Computed values

r²SCAN run on LiCdGaTe3 (No. 8) (remark: doubtful) finished: ε(0) = 10
r²SCAN run on LiMgAuSe2 (No. 49) finished: ε(0) = 13
PBEsol run on CsAlC2S6 (R-3) (remark: doubtful) finished: ε(0) = 10
r²SCAN run on CaBi2SnO6 (No. 146) finished: ε(0) = 34
r²SCAN run on CsScS2 (P63/mmc), at 3 GPa finished: ε(0) = 13
PBEsol run on SrSn2Te3 (No. 164) (remark: doubtful) finished: ε(0) = 67
PBEsol run on K2Na2STe (P4mm) finished: ε(0) = 10
PBEsol run on NaScRuH6 (No. 216), cell parameters taken from NaYRuH6 finished: ε(0) = 29
r²SCAN run on CaLaZnSbO6 (Cm) finished: ε(0) = 25
PBEsol run on InVO4 (No. 88) finished: ε(0) = 22
PBEsol run on LiNb3O8 (No. 15) finished: ε(0) = 32; vs measured: LiNb3O8 (P21/c): static permittivity 34
PBEsol run on Cs2PdTe2 (Immm) finished: ε(0) = 11
r²SCAN+D3(BJ)-ATM run on Ca2BiSbO6 (No. 148) finished: ε(0) = 23
LDA run on MgPbSSe (No. 187) (remark: doubtful) finished: ε(0) = 34
PBEsol run on BaCaPBr (R3m) finished: ε(0) = 14
r²SCAN run on wolframite-type GaTaO4 (No. 13), under uniaxial strain of -0.5% in the [100] direction finished: ε(0) = 21
PBEsol run on CaSiO3 (No. 19) finished: ε(0) = 9; vs measured: CaSiO3 (wollastonite, P-1): static permittivity 6.17 (293 K)
PBEsol run on CaSnF6 (No. 149), at 4 GPa finished: ε(0) = 6
PBEsol run on NaLaTe2 (No. 166) finished: ε(0) = 15
r²SCAN run on Ba2HgO2Cl2 (No. 12) finished: ε(0) = 10
PBEsol run on M'-type LuTaO4, biaxially strained by -2.4% in the (100) plane finished: ε(0) = 18; vs measured: unstrained LuTaO4 (M'-type fergusonite, P2/a, P2/c): static permittivity 16.2 (ceramic, 300 K, infrared reflectivity fit)
r²SCAN run on γ-TeO2 (P212121), +4.5% shear strain between [010] and [001] finished: ε(0) = 15; vs measured: unstrained TeO2 (P41212): static permittivity 23.4 (single crystal, 298 K)
PBEsol run on CsLiTiF6 (No. 149) finished: ε(0) = 7
PBEsol run on Ba4SeS2Te (No. 47), under uniaxial strain of +1.5% in the [001] direction finished: ε(0) = 19